Calculated properties

Compound & Space group & Case & Functional & Volume [Å³/atom] & experiment \\
\hline
HgTi4WF4 & Cm & - & r2SCAN+rVV10 & 14.5 & - \\
rock salt AgBr & Fm$\bar{3}$m & - & HSE & 24.8 & volume 24.07 Å³/atom (diffraction) \\
Y$_{2}$Pt$_{3}$Si & P2$_{1}$/c & spin-restricted & r²SCAN & 19.2 & - \\
Nb$_{3}$Te$_{4}$ & P6$_{3}$/m & - & GGA-PBE & 26.4 & volume 25.69 Å³/atom (diffraction) \\
Sr$_{2}$MnO$_{2}$Cl$_{2}$ & I4/mmm & - & r2SCAN+rVV10 & 18.2 & - \\
BaCu2As2 & I4/mmm & - & GGA-PBEsol & 19.8 & - \\
CsTiBr$_{3}$ & P$\bar{6}$m2 & - & r2SCAN+rVV10 & 31.3 & CsTiBr3 (P63/mmc): volume 32.27 Å³/atom (diffraction) \\
LaWO$_{3}$N & P1 & - & r2SCAN+rVV10 & 14.2 & - \\